Computed values

Task: estimate the r²SCAN-L result for lanthanum lutetium phosphide (LaLuP2) (space group P4/mmm, no. 123).
Answer: V/N 24.5 Å³/atom

Q: What does r²SCAN give for potassium calcium hafnium oxide (KCaHf2O6) (space group Cmmm, no. 65)?
A: The V/N is 13.6 Å³/atom.

Q: What does GGA-PBEsol give for Pb2Zn3Se3Te2 (space group R3m, no. 160) (under 1 GPa pressure)?
A: The V/N is 29.2 Å³/atom.

Q: What does r²SCAN give for iridium germanide (IrGe4) (space group P3121, no. 152) (under biaxial strain of -3% in the (0001) plane)?
A: The V/N is 16.8 Å³/atom.

Task: estimate the CHGNet 0.3.0 (machine-learned potential) result for reidite (ZrSiO4) (space group I41/a, no. 88).
Answer: V/N 10.2 Å³/atom
In the lab, it shows a volume of 9.81 Å³/atom (diffraction).

Q: What does r²SCAN give for ZrPd3Te2Se6 (space group P1, no. 1)?
A: The V/N is 23.7 Å³/atom.

Q: What does GGA-PBEsol give for hafnium tantalum germanide (HfTaGe) (space group I4/mmm, no. 139)?
A: The V/N is 17.9 Å³/atom.

Task: estimate the r²SCAN+D3(BJ)-ATM result for intermetallic Ta3AgAu (space group Cm, no. 8).
Answer: V/N 17.4 Å³/atom

Task: estimate the rev-vdW-DF2 result for vanadium hafnium tantalum selenide (VHfTaSe6) (space group R3, no. 146).
Answer: V/N 22.4 Å³/atom

Q: What does HSE give for SrIn2O4 (space group Ama2)?
A: The V/N is 17.8 Å³/atom.
In the lab, SrIn2O4 (Pnma) shows a volume of 13.10 Å³/atom (diffraction).

Task: estimate the r²SCAN result for Sn6Ge7C3 (space group Pm, no. 6).
Answer: V/N 24.3 Å³/atom

Task: estimate the r²SCAN result for ZrTi2GeO8 (space group Cm, no. 8).
Answer: V/N 11.9 Å³/atom

Q: What does GGA-PBEsol give for Cd5Se3Te2 (space group C2/m) (at 1.5 GPa)?
A: The V/N is 23.8 Å³/atom.

Q: What does HSE give for BeMg3TeS3 (space group Amm2, no. 38)?
A: The V/N is 22.7 Å³/atom.

Task: estimate the PET-MAD-S 1.6 (machine-learned potential) result for Y2IrPd3 (space group R-3m).
Answer: V/N 18.4 Å³/atom

Q: What does GGA-PBEsol give for barium lanthanum telluride (BaLa3Te4) (space group Cmmm, no. 65)?
A: The V/N is 34.4 Å³/atom.

Q: What does PET-OMat-S (machine-learned potential) give for intermetallic Sn2CuIn2 (space group C2/m, no. 12)?
A: The V/N is 24.2 Å³/atom.

Q: What does MACE-MPA-0 (machine-learned potential) give for rubidium molybdenum bromide (RbMoBr6) (space group R-3m, no. 166)?
A: The V/N is 36.1 Å³/atom.

Q: What does r²SCAN give for intermetallic Y4PdAl3 (space group Pmm2, no. 25)?
A: The V/N is 24.3 Å³/atom.

Task: estimate the r²SCAN result for sodium molybdenum indium fluoride (NaMoIn2F6) (space group Fm-3m, no. 225).
Answer: V/N 15.8 Å³/atom

Task: estimate the MACE-MPA-0 (machine-learned potential) result for intermetallic Fe2Co2Cu5Au3 (space group Cm, no. 8).
Answer: V/N 13.6 Å³/atom

Task: estimate the MACE-MPA-0 (machine-learned potential) result for barium calcium hafnium oxide (Ba3CaHf2O8) (space group P-3m1, no. 164).
Answer: V/N 18.6 Å³/atom

Q: What does PET-OMAD-S (machine-learned potential) give for lithium niobium oxide (LiNbO3) (space group P4mm, no. 99)?
A: The V/N is 12.5 Å³/atom.
Experimentally, LiNbO3 (R3c) has a volume of 10.62 Å³/atom (diffraction).

Q: What does PET-OMat-S (machine-learned potential) give for copper mercury tin sulfide (Cu2HgSnS4) (space group Fmm2, no. 42)?
A: The V/N is 21.9 Å³/atom.